First-principles data

Calculations on Hf2SnO6 (space group #71) with HSE06 yield a calculated E_gap of 3.6 eV. Calculations on GeSi2 (space group I-4m2) (+0.5% biaxial strain in the (001) plane) with LDA yield a strain energy Es of 0.484 meV/atom and a mean biaxial stress (tension positive) of 0.788 GPa. Calculations on Ni2Cu3Al3 (space group #187) with PBEsol yield a D(E) averaged from about 0.2 eV below to about 0.2 eV above EF of 0.480 states/eV per atom. Calculations on NaInClI (space group #160) (at a pressure of 2 GPa) with PET-OMAD-S (machine-learned potential) yield an average volume per atom of 29 Å3/atom. With PET-OMAD-S (machine-learned potential), we obtain for SiGe11 (space group #156) a GH of 43.22 GPa, a Young's modulus E in the Hill approximation of 106.9 GPa, an elastic stiffness constant C11 of 130.2 GPa, an elastic stiffness constant C12 of 42.22 GPa, an elastic stiffness constant C13 of 31.02 GPa and an elastic stiffness constant C33 of 139.3 GPa. Calculations on Ga5AsSb4 (space group P4/mmm) with LDA yield an average volume per atom of 21 Å3/atom. With r2SCAN, we obtain for Hf6CN5 (space group #12) a ΔEf of -1.9 eV atom⁻¹. Calculations on wurtzite magnesium telluride with PBEsol yield a GH of 11.13 GPa, a Young's modulus E in the Hill approximation of 30.31 GPa, an elastic stiffness constant C11 of 52.57 GPa, an elastic stiffness constant C12 of 31.04 GPa and an elastic stiffness constant C13 of 26.26 GPa. With PET-MAD-S 1.6 (machine-learned potential), we obtain for WMo2N3 (space group #8) a bulk modulus B0 of 312 GPa. In experiments on Li2TiF6 (P42/mnm), the volume is 10.64 Å³/atom (diffraction). With LDA, we obtain for Li2TiF6 (space group P42/mnm) an average volume per atom of 10 Å3/atom. With SCAN, we obtain for GaPb3 (space group #194) (under biaxial strain of +1% in the (0001) plane) (remark: doubtful) a strain energy Es of 1.562 meV/atom. With PBEsol, we obtain for low cristobalite (silica) a total energy with respect to the C2221 structure of -9.99 meV/atom. Calculations on Ga2TeSe (space group P-6m2) (at 3 GPa) with PET-OMat-S+D3(BJ) (machine-learned potential) yield a lowest q = 0 optical phonon frequency ν_opt (minus sign if imaginary) of 28.84 cm⁻¹. Calculations on Ca2Cr2GeO7 (space group P-421m) with PBE+U yield an average volume per atom of 14 Å3/atom. Calculations on AlB3N4 (space group #44) (at a pressure of 1.5 GPa) with PBE+D3(BJ) yield an average volume per atom of 9 Å3/atom. Calculations on TiNbAl4 (space group Amm2) with PW91 yield a ΔEf of -0.3 eV atom⁻¹. In experiments on BaFeO3 (R3m), the volume is 13.08 Å³/atom (293 K, diffraction). With r2SCAN, we obtain for BaFeO3 (space group Pm-3m) an average volume per atom of 12 Å3/atom. With PW91, we obtain for RhCo4 (space group #139) a magnetic moment of 1.4 μB per atom. Calculations on Mn2SO6 (space group #136) with PBE+U yield a magnetic moment of 0.0 μB per atom. Calculations on FeCoPtNi (space group #47) (ε_biax = +1.6% in the (001) plane, all other strains zero) with SCAN yield a D(E) averaged from about 0.2 eV below to about 0.2 eV above EF of 0.448 states/eV per atom, a Fermi-surface average of vF of 4.841 10⁵ m/s, a DOS spin polarization near EF of -34.08 % and a highest spin moment of any atom of 3.264 Bohr magnetons. With MS2, we obtain for β′-TaRu ([100] axis strained uniaxially by +3.6%) a D(E) averaged from about 0.2 eV below to about 0.2 eV above EF of 1.060 states/eV per atom and a Fermi-surface average of vF of 4.445 10⁵ m/s. With PBE, we obtain for kieserite-type MgH2SeO5 (space group C2/c) (+3% uniaxial strain along [010], other dimensions held) a mean nearest-neighbour distance of 1.490 Å, a minimum distance from Se to its nearest neighbors of 1.660 Å and a d_max from Se to its first coordination shell of 1.687 Å. With vdW-DF, we obtain for ZrSnS3Se (space group #156) ([1-100] axis strained uniaxially by +1.5%) a hole effective mass (harmonic mean over directions) of 0.316 m₀. When unstrained BN (F-43m) is measured, the electronic permittivity is 4.5. When unstrained BN (cubic, F-43m) is measured, the refractive index is 2.12. When unstrained BN (hexagonal layered (hBN), P63/mmc) is measured, the size of the birefringence is 0.9 (single crystal, at 250 nm, optically negative, imaging spectroscopic ellipsometry). Calculations on c-boron nitride (ε_biax = +2% in the (001) plane, all other strains zero) with LDA yield an orientationally averaged electronic relative permittivity εr,∞ of 4.588, an isotropically averaged refractive index n(λ → ∞) of 2.142 and a birefringence Δn (ne − no) of -0.021. With PBEsol, we obtain for GaAl2N3 (space group P3m1) a bulk modulus B0 of 198 GPa. Calculations on YBi2O4Cl (space group #123) ([001] axis strained uniaxially by +2.25%) with PBE yield a lowest q = 0 optical phonon frequency ν_opt (minus sign if imaginary) of 52.19 cm⁻¹, an orientationally averaged electronic relative permittivity εr,∞ of 5.382 and an isotropically averaged refractive index n(λ → ∞) of 2.320. Calculations on ordered Ge0.125Si0.875C (space group #160) with GFN1-xTB (tight binding) yield a CBM effective mass of 0.62 m₀. With PBE, we obtain for HfZrO4 (space group Cmmm) (+4.5% shear strain between [100] and [010]) a lowest q = 0 optical phonon frequency ν_opt (minus sign if imaginary) of 106.5 cm⁻¹, an orientationally averaged electronic relative permittivity εr,∞ of 4.872 and an isotropically averaged refractive index n(λ → ∞) of 2.207. With PBEsol, we obtain for HfNbTiN3 (space group #44) a ΔEf of -1.7 eV atom⁻¹. With PBE, we obtain for an ultrathin sheet of InS (indium monosulfide) (lattice parameters set to InSe values) an ionization potential (IP) of 5.7 eV. In the lab, Al2O3 (hexagonal-rhombohedral, R-3c) shows a density of 3.99 g/cm³ (ceramic). Calculations on Al2O3 (space group P-3m1) with PBEsol yield a crystal density of 3.439 g/cc, a mean nearest-neighbour distance of 1.862 Å, a lattice constant a of 2.874 Å, a length of lattice vector c of 6.883 Å and an average distance from the Al site to its 7 nearest neighbors of 2.098 Å. Calculations on Mo4Se3Te5 (space group Pm) with PBE+D3(BJ) yield a ΔEf of -0.4 eV atom⁻¹.